* avogadrite (KBF₄), (100) surface plane, thickness t = 8.6 Å: HISS computed energy band gap 10.43 eV
* Cs₄Fe₄TeI₁₅ [P1]: TASK (remark: not the ground state) largest on-site spin moment 3.854 μB
* post-perovskite MgGeO3 [Cmcm], Be substituting for Mg, 1 in 6: revPBE0 computed largest eigenvalue gap in the neighborhood of the Fermi level 5.491 eV, computed HOMO-LUMO gap 5.491 eV; vs experiment: undoped MgGeO3 (Pbca): optical gap = 5.68 eV (polycrystal, 295 K, diffuse reflectance)
* hafnium tantalum silicide (Hf₂TaSi₂) [P4/mbm], (100) surface plane, thickness t = 10.2 Å: r²SCAN work function φ 3.98 eV
* SiAsS [P1̄], ultrathin sheet, 1 ML: rev-vdW-DF2 E_form -0.26 eV per atom
* Ca₅Pd₄Ag intermetallic [P4/mmm], (110) surface plane, thickness t = 9.9 Å: MACE-MPA-0 (machine-learned potential) E_surf 0.60 J/m2
* CaF2-type NiSi₂: SCAN computed energy band gap 0.00 eV
* scandium rhodium silicide (ScRh₂Si₂) [I4/mmm], (100) surface plane, thickness t = 5.9 Å: r²SCAN work function φ 4.49 eV
* Ru₂Co₃ intermetallic [Immm], (110) surface plane, thickness t = 8.4 Å: r²SCAN net magnetic moment μ 1.24 μ_B/atom
* TiMn₂Ga₅ intermetallic [I4/mmm], (100) surface plane, thickness t = 5.7 Å: r²SCAN (remark: doubtful) E_surf 1.32 J/m2
* cadmium indium oxide (CdIn₂O₄) [I4₁/amd], W at the Cd position (W_Cd), substituted fraction x = 1/4: r²SCAN ΔE_sub 3.03 eV
* Mg₃Y₃PtCuZn [P3], neutral Mg self-interstitial (Mgᵢ), supercell of 27 atoms: r²SCAN maximum displacement of a host atom from its unrelaxed position 1.599 angstrom
* orange HgI₂ [I4₁/amd]: DFT-LDA computed energy band gap 1.25 eV; vs experiment: HgI2 (tetragonal, P42/nmc): band gap = 2.15 eV
* Ti₆C₂NO₃ [C2/m], neutral vacant Ti site (Va_Ti) (site 2 of 2), 36-atom simulation cell, with respect to the elemental phases: GGA-PBEsol formation energy E_f 2.81 eV
* ordered ZrSe₀.₂₅S₀.₇₅ [C2]: GGA-PBEsol reflectivity at 589 nm 46.08 %, n(589 nm) 3.324, extinction coefficient κ (λ = 589 nm) 2.442, n(193 nm) 2.526, extinction coefficient κ (λ = 193 nm) 2.178
* calcium vanadium oxide (Ca₂VO₄), film with its surfaces parallel to the (010) planes, slab thickness of about 14 Å, indexed in the ordered cell, Ca atoms nearest the surface replaced with Mg: HSE valence band maximum below the vacuum level 6.02 eV
* ordered W₀.₇₅Mo₀.₂₅C(100) [Imm2], thickness t = 4.3 Å: MVS work function φ 4.47 eV
* Rh₂Cu₅ intermetallic [P1̄], Zn at the Cu position (Zn_Cu) (next to 8 Cu and 4 Rh), substituted fraction x = 1/20: GGA-PBEsol ΔE_sub -0.68 eV
* Ge5Si3 [Pm]: GW (G₀W₀@HSE06) computed largest eigenvalue gap in the neighborhood of the Fermi level 0.857 eV, computed HOMO-LUMO gap 0.857 eV
* Ta₅VSn₂ intermetallic [P4̄m2], Mo at the vanadium position (Mo_V), substituted fraction x = 1/4: OFR2 (remark: doubtful: it includes the strain energy of another functional's geometry) ΔE_sub -0.24 eV
* BaO2 [Cmce], F substituting for O (site 1 of 2), 1 in 16: PBEsol+D3 (remark: doubtful: it includes the strain energy of another functional's geometry) ΔE_sub -1.81 eV
* Pt4Zn3Ga [I4/mmm], (100) surface, 4.0 Å film: r²SCAN work function φ 4.87 eV
* LaFI₂ [P6₃/mmc]: SevenNet-0+D3(BJ) (machine-learned potential) frequency of the lowest Γ-point optical mode (negative values denote imaginary frequencies) 13.51 cm-1
* Cu3Al [I4/mmm], Pd substituting for Cu (site 2 of 2), 16.7% Pd: HSE03 DOS within ~0.4 eV of EF 0.265 states/eV per atom